Computed values

rhombohedral GaInO3 in R3c, #161, Zn_Ga, 25% Zn doping
functional: PBE
net magnetic moment of the simulation cell (spin only): 1 μB
maximum atom-resolved spin moment: 0.176 μB

zhangpeishanite (BaClF)
functional: r2SCAN
remark: doubtful
directional harmonic mean hole mass ⟨1/m_h*⟩⁻¹: 1.622 mₑ

monoclinic Al2N5Sc2Y in C2/m, #12, neutral V_Sc, 30-atom supercell, referenced to the pure elements
functional: PBE
energy of formation: 8.4 eV

orthorhombic GaHfZr in Ima2, #46
functional: PBE
electronic DOS in a window of about ±0.4 eV centered on the Fermi energy: 0.984 states/eV per atom

monoclinic SSeW in Pm, #6, two-dimensional crystal, layer count 3
functional: optB86b-vdW
remark: doubtful
electron affinity (EA): 3.5 eV

rhombohedral PtTe in R-3m, #166, Sb_Te, 12.5% Sb doping
functional: PBE+D3(BJ)
lattice parameter a: 3.962 Å
c: 19.65 Å
average distance from the dopant site to its 3 nearest neighbors: 2.609 Å
relative variation of the volume per atom: -0.200 %

cubic BeCuIrLi in F-43m, #216, (110) surface, 9.8 Å thick film
functional: LDA (VWN)
remark: doubtful: it includes the strain energy of another functional's geometry
surface energy γ: 1.8 J/m^2

bcc Mo, (111) surface, 4.5 Å thick film
functional: BLYP
remark: doubtful
workfunction: 3.2 eV
measured: work function = 4.55 eV (bcc, single crystal, (111) face)

Cd2HgS3 in Imm2, In substituting for Cd, under -0.75% of biaxial strain in the (001) plane, 1 in 10
functional: PBEsol
energy of substitution: 0.5 eV

wurtzite CGe, (10-10) surface, hydrogen-terminated film, 11.3 Å thick
functional: HSE06@PBE
calculated minimum direct band gap: 3.473 eV

rhombohedral Ga4InSb5 in R3m, #160, (11-20) surface, 4.5 Å thick film
functional: PET-OMAD-S+D3(BJ) (machine-learned potential)
surface energy γ: 0.7 J/m^2

GeSi5 in P3m1, (11-20) surface, 5.8 Å film, hydrogen-capped
functional: PBEsol
electron affinity (EA): 3.4 eV

rhombohedral AlGa3O6 in R3, #146
functional: SevenNet-0+D3(BJ) (machine-learned potential)
ΔH_f: -2.2 eV per atom

rhombohedral CdLi4P2 in R-3m, #166
functional: PBE+D3(BJ)
effective mass of electrons: 0.54 mₑ

rhombohedral C5Si4Sn in R3m, #160
functional: PBEsol
ΔH_f: 0.0 eV per atom

hexagonal BrPTi2 in P-6m2, #187, (11-20) surface, 6.7 Å thick film
functional: PBE
electronic DOS in a window of about ±0.2 eV centered on the Fermi energy: 1.017 states/eV per atom

tetragonal AlF4K in P4/mbm, #127, neutral F_i, periodic cell with 24 atoms
functional: PBE0@PBE
calculated width of the largest electronic gap close to E_F: 5.596 eV
calculated energy separation between the highest filled and lowest empty states: 4.457 eV
net magnetic moment of the simulation cell (spin only): 1 μB
maximum atom-resolved spin moment: 0.459 μB

tetragonal Cs2O8SeTe in I-4m2, #119
functional: MACE-MPA-0 (machine-learned potential)
remark: doubtful: it relaxed to a cell whose proportions differ from the given one's by over 8%
ΔH_f: -1.1 eV per atom

vacancy-ordered double perovskite Cs2I6Pd, neutral V_Cs, 36-atom supercell, referenced to the pure elements
functional: r2SCAN
remark: doubtful: it includes the strain energy of another functional's geometry
energy of formation: 4.4 eV

rhombohedral BiGeSbSe4 in R3m, #160
functional: rev-vdW-DF2
mean atomic volume: 27 Å³/atom

trigonal AuCuSn2 in P-3m1, #164
functional: PBEsol
bulk modulus B: 93 GPa

trigonal Al2C4Ta3Ti3 in P3m1, #156
functional: PET-OMAD-S (machine-learned potential)
VRH shear modulus G: 115.7 GPa
Young's modulus (Voigt–Reuss–Hill average): 282.4 GPa
elastic modulus C11: 320.2 GPa
elastic modulus C12: 87.14 GPa
elastic modulus C13: 105.2 GPa
elastic modulus C33: 280.3 GPa

L12 Fe3Pd in Pm-3m, #221, (111) surface, 4.3 Å thick film
functional: PBE
remark: doubtful: differences from other cells or methods may come from unequal k-meshes, smearings or other settings
maximum atom-resolved spin moment: 2.885 μB

Ag, slab model of the (10-10) surface, approx. thickness 10 Å, Cu instead of the outermost Ag
functional: PBE
electronic DOS in a window of about ±0.2 eV centered on the Fermi energy: 0.297 states/eV per atom

alpha′-Ga2S3 in Cc, #9
functional: PBEsol
mean atomic volume: 22 Å³/atom
measured: volume = 21.34 Å³/atom (294 K, diffraction)

monoclinic AlAs2Ga3PSb in Cm, #8
functional: MACE-MPA-0 (machine-learned potential)
mean atomic volume: 24 Å³/atom

O1-CoO2 in P-3m1, #164
functional: PBE+D3(BJ)
electronic DOS in a window of about ±0.2 eV centered on the Fermi energy: 0.823 states/eV per atom
mean carrier speed at the Fermi energy: 1.546 10⁵ m/s
electron spin polarization in an energy window around E_F: -61.15 %
maximum atom-resolved spin moment: 0.656 μB

orthorhombic CN2Nb2Ta in Immm, #71, neutral V_C, 30-atom supercell, referenced to the pure elements
functional: PET-OMat-S (machine-learned potential)
energy of formation: 0.5 eV

monoclinic S8SiSn3 in C2, #5
functional: PBEsol
ΔH_f: -0.4 eV per atom

trigonal Hf2S3Se in P3m1, #156, Cl_S (site 3 of 3), 1 of 12 replaced
functional: PBE+D3(BJ)
calculated width of the largest electronic gap close to E_F: 0.528 eV
calculated energy separation between the highest filled and lowest empty states: 0.000 eV

tetragonal Cd2SSe in P-4m2, #115
functional: PBEsol
bulk modulus B: 57 GPa

Cu3AsSe4 in I-42m, Hg substituting for Cu (site 1 of 2), 1 in 12
functional: LAK
electronic DOS in a window of about ±0.4 eV centered on the Fermi energy: 0.322 states/eV per atom